First-principles data

PBEsol gives MgCd2Se3 in P3m1 a density of 4.886 g/cm³, a mean distance to the nearest neighbour of 2.603 Å, a lattice constant a of 4.276 Å, a lattice constant c of 10.44 Å and a mean distance from the Se site to its 4 nearest neighbours of 2.616 Å. r2SCAN predicts that InAsS2 in C2/m has a density of 4.129 g/cm³, a mean distance to the nearest neighbour of 2.407 Å, a lattice constant a of 16.28 Å, a lattice constant b of 3.773 Å, a lattice constant c of 6.698 Å and a β of the conventional cell of 97.13 °. r2SCAN predicts that In3Ba2SrAsSb2 in Amm2 has a density of 5.608 g/cm³, a mean distance to the nearest neighbour of 3.088 Å, a lattice constant a of 4.949 Å, a lattice constant b of 13.71 Å, a lattice constant c of 8.947 Å and a mean distance from the In site to its 12 nearest neighbours of 3.657 Å. HSE06 predicts that MgSnAs2O8 in C2/m has a density of 4.680 g/cm³, a mean distance to the nearest neighbour of 1.733 Å, a lattice constant a of 8.209 Å, a lattice constant b of 5.497 Å, a lattice constant c of 6.620 Å and a β of the conventional cell of 91.42 °. r2SCAN gives Pb2ZnOsO6 in I4/m a density of 10.09 g/cm³, a mean distance to the nearest neighbour of 2.077 Å, a lattice constant a of 5.559 Å, a lattice constant c of 8.161 Å and a mean distance from the Os site to its 6 nearest neighbours of 1.938 Å. r2SCAN predicts that CuSnZn2O4 in Pmm2 has a density of 5.619 g/cm³, a mean distance to the nearest neighbour of 1.968 Å, a lattice constant a of 3.379 Å, a lattice constant b of 6.894 Å, a lattice constant c of 4.783 Å and a mean distance from the Cu site to its 4 nearest neighbours of 1.982 Å. PBEsol gives Mn6ZnSnN2 in P4/mmm a density of 8.367 g/cm³, a mean distance to the nearest neighbour of 2.034 Å, a lattice constant a of 3.776 Å, a lattice constant c of 7.542 Å and a mean distance from the Sn site to its 12 nearest neighbours of 2.689 Å. rVV10 predicts that C6H2Br4 in P21/c has a density of 3.083 g/cm³, a mean distance to the nearest neighbour of 1.468 Å, a lattice constant a of 6.328 Å, a lattice constant b of 10.76 Å, a lattice constant c of 7.092 Å and a β of the conventional cell of 118.6 °. PBEsol gives TiNi4Si5 in P4/mmm a density of 6.062 g/cm³, a mean distance to the nearest neighbour of 2.467 Å, a lattice constant a of 2.661 Å, a lattice constant c of 16.37 Å and a mean distance from the Si site to its first shell of neighbours of 2.448 Å. r2SCAN predicts that CdSr2MnO5 in Immm (remark: not the ground state) has a density of 5.775 g/cm³, a mean distance to the nearest neighbour of 2.117 Å, a lattice constant a of 3.685 Å, a lattice constant b of 5.706 Å, a lattice constant c of 11.56 Å and a mean distance from the Mn site to its 6 nearest neighbours of 1.903 Å. r2SCAN predicts that CuSnF6 in P-31c has a density of 4.833 g/cm³, a mean distance to the nearest neighbour of 1.983 Å, a lattice constant a of 4.994 Å, a lattice constant c of 9.426 Å and a mean distance from the Sn site to its 6 nearest neighbours of 1.980 Å. HSE06 gives CsLaCdCl6 in P312 a density of 2.919 g/cm³, a mean distance to the nearest neighbour of 2.773 Å, a lattice constant a of 7.155 Å, a lattice constant c of 7.658 Å and a mean distance from the La site to its 6 nearest neighbours of 2.796 Å. r2SCAN predicts that La2Lu2SiGeO in Cmcm has a density of 7.609 g/cm³, a mean distance to the nearest neighbour of 2.633 Å, a lattice constant a of 6.333 Å, a lattice constant b of 16.20 Å and a lattice constant c of 6.334 Å. r²SCAN+rVV10 predicts that Pb3Be2S5 in R3m has a density of 6.036 g/cm³, a mean distance to the nearest neighbour of 2.381 Å, a lattice constant a of 3.794 Å, a lattice constant c of 52.96 Å and a mean distance from the Be site to its 4 nearest neighbours of 2.230 Å. r2SCAN gives Cr2MoVN4 in P-6m2 (P-6m2 configuration, 9% heteroatomic pairs) a density of 7.341 g/cm³, a mean distance to the nearest neighbour of 2.055 Å, a lattice constant a of 2.759 Å and a lattice constant c of 21.07 Å. r2SCAN predicts that LaZr7Si8 in Cm has a density of 5.592 g/cm³, a mean distance to the nearest neighbour of 2.611 Å, a lattice constant a of 10.84 Å, a lattice constant b of 7.648 Å, a lattice constant c of 7.181 Å and a β of the conventional cell of 90.79 °. r2SCAN gives Ga4N2PAs in P3m1 (P3m1 configuration, 10% heteroatomic pairs) a density of 5.317 g/cm³, a mean distance to the nearest neighbour of 2.103 Å, a lattice constant a of 3.560 Å and a lattice constant c of 23.50 Å. PBEsol gives InCo4NiSe8 in F-43m a density of 6.841 g/cm³, a mean distance to the nearest neighbour of 2.370 Å, a lattice constant a of 10.04 Å and a mean distance from the Co site to its 6 nearest neighbours of 2.366 Å. r2SCAN gives LaNiNb2O7F in P4/mmm a density of 4.945 g/cm³, a mean distance to the nearest neighbour of 2.043 Å, a lattice constant a of 3.803 Å, a lattice constant c of 11.95 Å and a mean distance from the F site to its 4 nearest neighbours of 2.689 Å. PBEsol predicts that YSb2O4Cl in P4/mmm has a density of 5.908 g/cm³, a mean distance to the nearest neighbour of 2.313 Å, a lattice constant a of 3.756 Å, a lattice constant c of 8.603 Å and a mean distance from the Y site to its 8 nearest neighbours of 2.337 Å. r2SCAN gives GaAl4P4Bi in R3m a density of 3.790 g/cm³, a mean distance to the nearest neighbour of 2.396 Å, a lattice constant a of 3.972 Å, a lattice constant c of 49.11 Å and a mean distance from the Bi site to its 4 nearest neighbours of 2.634 Å. PBEsol predicts that MgPbHg2Te4 in I-42m has a density of 6.396 g/cm³, a mean distance to the nearest neighbour of 2.843 Å, a lattice constant a of 6.682 Å, a lattice constant c of 13.29 Å and a mean distance from the Pb site to its 4 nearest neighbours of 3.099 Å. PBEsol predicts that Ce2Co2SnGeH2 in P4mm has a density of 8.189 g/cm³, a mean distance to the nearest neighbour of 2.381 Å, a lattice constant a of 4.075 Å, a lattice constant c of 7.221 Å and a mean distance from the Sn site to its 4 nearest neighbours of 2.521 Å. PBEsol gives HfMo3C2N2 in R-3m a density of 10.26 g/cm³, a mean distance to the nearest neighbour of 2.149 Å, a lattice constant a of 3.080 Å, a lattice constant c of 30.65 Å and a mean distance from the Mo site to its 6 nearest neighbours of 2.168 Å. HSE06 predicts that Sn2SeO5 in P-421c has a density of 4.368 g/cm³, a mean distance to the nearest neighbour of 1.827 Å, a lattice constant a of 11.42 Å, a lattice constant c of 9.246 Å and a mean distance from the Se site to its 4 nearest neighbours of 1.642 Å. r2SCAN predicts that Fe4C2AsSe in P-6m2 has a density of 7.290 g/cm³, a mean distance to the nearest neighbour of 2.126 Å, a lattice constant a of 3.079 Å, a lattice constant c of 11.14 Å and a mean distance from the Fe site to its 3 nearest neighbours of 2.001 Å. r2SCAN gives Sr2ReCdO6 in Fm-3m a density of 6.855 g/cm³, a mean distance to the nearest neighbour of 2.132 Å, a lattice constant a of 8.204 Å and a mean distance from the Re site to its 6 nearest neighbours of 1.901 Å. r2SCAN predicts that RhCuZn4 in C2/m has a density of 8.966 g/cm³, a mean distance to the nearest neighbour of 2.616 Å, a lattice constant a of 8.532 Å, a lattice constant b of 3.668 Å, a lattice constant c of 5.370 Å and a β of the conventional cell of 109.4 °. r²SCAN+rVV10 predicts that AlBNAs in P3m1 has a density of 4.272 g/cm³, a mean distance to the nearest neighbour of 1.883 Å, a lattice constant a of 3.012 Å, a lattice constant c of 18.80 Å and a mean distance from the As site to its first shell of neighbours of 2.027 Å. PBEsol gives NiTaF6 in P4/mmm (P4/mmm configuration, 33% heteroatomic pairs) a density of 4.610 g/cm³ and a mean distance to the nearest neighbour of 1.953 Å. HSE06 predicts that Pb2AlTaO6 in Fm-3m has a density of 9.910 g/cm³, a mean distance to the nearest neighbour of 2.105 Å, a lattice constant a of 7.838 Å and a mean distance from the Pb site to its 12 nearest neighbours of 2.771 Å. r2SCAN gives Sr2CuO2Cl2 in I4/mmm a density of 4.577 g/cm³, a mean distance to the nearest neighbour of 2.418 Å, a lattice constant a of 3.962 Å, a lattice constant c of 15.79 Å and a mean distance from the Sr site to its 4 nearest neighbours of 2.606 Å. In experiments on it, a = 3.972, c = 15.613 Å (K2NiF4-type body-centred tetragonal, 300 K, neutron diffraction).